Compound  Symmetry  Case  measured  Method  Remark  Result
Ba3MgSi8  R32  -  -  r²SCAN  -  calculated density 3.83 g/cm³; decomposition energy ΔE_d (compound minus competing phases) 89 meV/atom; crystal binding energy relative to isolated atoms 4.04 eV/atom; N(E_F) 0.07 per eV per atom
zinc-blende HgSe  F-43m  -  density 8.2 g/cm³ (zincblende, 300 K)  GGA-PBEsol  -  calculated density 8.05 g/cm³; decomposition energy ΔE_d (compound minus competing phases) -150 meV/atom; N(E_F) 0.01 per eV per atom
rock-salt yttrium mononitride  No. 225  -  volume 14.50 Å³/atom (diffraction)  r²SCAN  -  volume per atom 14.7 Å3/atom
Ta  R-3m  -  -  r2SCAN, with independent particles  -  film k at 193 nm 2.68; 193 nm refractive index (RI) of the film 2.18
CuPdSbS3  No. 19  -  -  Boltzmann equation in r2SCAN+rVV10  -  wave-like tunneling fraction of the lattice thermal conductivity at 300 K from the Boltzmann transport equation with r2SCAN 4.52 %; ratio of maximum to minimum directional lattice thermal conductivity at 300 K from the Boltzmann transport equation with the r2SCAN functional 1.59; lattice thermal conductivity along the least conductive direction at 300 K (BTE, r2SCAN) 2.59 W m⁻¹ K⁻¹; r2SCAN BTE mode-averaged phonon linewidth normalized by frequency at 300 K 1.38 %; directionally averaged lattice thermal conductivity κ_L at 300 K from the r2SCAN phonon BTE 3.10 W m⁻¹ K⁻¹
Zr2AsTe  No. 160  -  -  r²SCAN  -  volume per atom 22.6 Å3/atom
Ba5Sb4  Cmce  -  -  r2SCAN+rVV10  -  volume per atom 40.7 Å3/atom
Ga3AsTeSe2  Cm  (310) surface  -  r2SCAN+rVV10  -  specific surface energy 0.60 J/m²
Sc4PtGa3  Pmm2  -  -  r²SCAN  -  rigidity modulus 48 GPa; Young modulus 123 GPa
ZrFe3  No. 166  -  -  r²SCAN  -  largest local moment 2.63 Bohr magnetons; μ_0M 1.22 T; absolute DOS spin polarization at E_F 15 %; FM stabilisation energy against the most favourable competing order 79 meV per magnetic atom
Mg4ZrPd15(115) surface  No. 123  -  -  r²SCAN  -  specific surface energy 1.45 J/m²
Al4TiO8  No. 12  -  -  r2SCAN+rVV10  -  magnetic moment per atom 0.00 μ_B/atom
Li2IrGa(110) surface  No. 216  -  -  r²SCAN  -  specific surface energy 1.16 J/m²
Sr3Ge2O7  I4/mmm  -  -  r²SCAN  -  bulk elastic modulus 152 GPa
Y4C2F  No. 166  temperature: 300  -  HSE06+D3  without scattering by electrons; metallic, and in good metals electrons carry most of the heat; the lattice part leaves out scattering by electrons, so may be too high  lattice thermal conductivity along the most conductive direction at 300 K from the Boltzmann transport equation with HSE06 5.68 W m⁻¹ K⁻¹; mean phonon thermal conductivity κ_ph at 300 K for isotopically pure material (Boltzmann transport, HSE06) 4.28 W m⁻¹ K⁻¹; κ_L along a at 300 K (HSE06, BTE) 5.68 W m⁻¹ K⁻¹; lattice thermal conductivity along the b axis at 300 K from the Boltzmann transport equation with HSE06 5.68 W m⁻¹ K⁻¹; κ_L,c (300 K, BTE, HSE06) 1.45 W m⁻¹ K⁻¹
RbCuHfSe3  Cmcm  -  -  r²SCAN  -  enthalpy of formation -1.30 eV/atom
LiNi2Si  Fm-3m  -  -  r²SCAN  -  current spin polarisation (positive for majority spin) 0.00 %; lowest Drude plasma frequency in any crystal direction 6.96 eV; maximum plasma frequency over all directions 6.96 eV; ρ × λ 6.3 10⁻¹⁶ Ω m²; (ρλ)_min (best transport axis) 6.3 10⁻¹⁶ Ω m²; resistivity times electron mean free path along the axis where the product is largest 6.3 10⁻¹⁶ Ω m²
SrTa4O10  P1  -  -  r²SCAN  -  κ_lat along the a axis at 300 K from the phonon Boltzmann equation in r2SCAN 5.62 W m⁻¹ K⁻¹; lattice thermal cond. κ_latt ∥ b (T = 300 K, r2SCAN, Boltzmann eq.) 5.12 W m⁻¹ K⁻¹; phonon thermal conductivity along the c axis at 300 K from r2SCAN Boltzmann transport calculations 4.04 W m⁻¹ K⁻¹; thermal-conductivity-weighted median phonon mean free path at 300 K from r2SCAN BTE calculations 49.1 nm; isotropic average of the lattice thermal conductivity tensor at 300 K without isotopic disorder (phonon Boltzmann equation, r2SCAN meta-GGA) 5.04 W m⁻¹ K⁻¹; Γ_4ph/Γ_total of heat-carrying phonons at 300 K (r2SCAN, BTE) 3.0 %
distorted perovskite calcium hafnium sulfide  -  -  -  r2SCAN+rVV10  -  calculated density 4.84 g/cm³; decomposition energy ΔE_d (compound minus competing phases) 19 meV/atom; crystal binding energy relative to isolated atoms 5.69 eV/atom
BiZnO3  No. 146  -  -  phonons at Γ and the response to a field (r2SCAN)  -  static relative permittivity supplied to AMSET 27.5; effective POP energy 52 meV
Cs2Zn3SnP4  C222  temperature: 300, mass of: Cs, mass: 23.0  -  Boltzmann equation in r2SCAN+rVV10, with Cs's mass set to 23  -  relative coherence contribution to the lattice thermal conductivity at 300 K (BTE, r2SCAN, one element's mass changed) 10.00 %; four-phonon contribution to the total scattering rate of heat-carrying phonons at 300 K with one element's mass modified (BTE, r2SCAN) 8.0 %; phonon MFP at 50% κ_L accumulation at 300 K from the r2SCAN BTE with the atomic mass of one element modified 19.1 nm; κ_L along a at 300 K (BTE, r2SCAN, one element's mass modified) 0.96 W m⁻¹ K⁻¹; phonon thermal conductivity along the b axis at T = 300 K from r²SCAN Boltzmann transport calculations with the mass of one atomic species modified 2.58 W m⁻¹ K⁻¹; r²SCAN Boltzmann transport lattice thermal conductivity κ_lat along c at 300 K with an artificial mass for one element 2.52 W m⁻¹ K⁻¹
Al11S16  No. 115  -  -  r²SCAN  -  photon-energy span of the optically clear window above the lowest-lying plasmon mode 3.40 eV; hyperbolic bandwidth 0.00 eV; chroma C* 6; L* colour parameter 46; CIELAB red–green component -1; b* color value (+ yellow, − blue) -6
Zn2V4O9  P-1  -  -  Meep, on r2SCAN+U with the gap of HSE06  -  193 nm extinction ratio as a wire-grid polarizer 36.8 dB; TM transmittance of the wire-grid polarizer at 193 nm 24 %
ZnTe  F-43m  -  thermal conductivity 13.21 W/(m K) (295 K, photopyroelectric diffusivity and effusivity)  Boltzmann equation in r2SCAN+rVV10  -  wave-like tunneling fraction of the lattice thermal conductivity at 300 K from the Boltzmann transport equation with r2SCAN 0.72 %; ratio of maximum to minimum directional lattice thermal conductivity at 300 K from the Boltzmann transport equation with the r2SCAN functional 1.00; lattice thermal conductivity along the least conductive direction at 300 K (BTE, r2SCAN) 20.38 W m⁻¹ K⁻¹; r2SCAN BTE mode-averaged phonon linewidth normalized by frequency at 300 K 1.07 %; direction-averaged lattice thermal conductivity κ_L at 300 K from dispersion-corrected r2SCAN 20.4 W m⁻¹ K⁻¹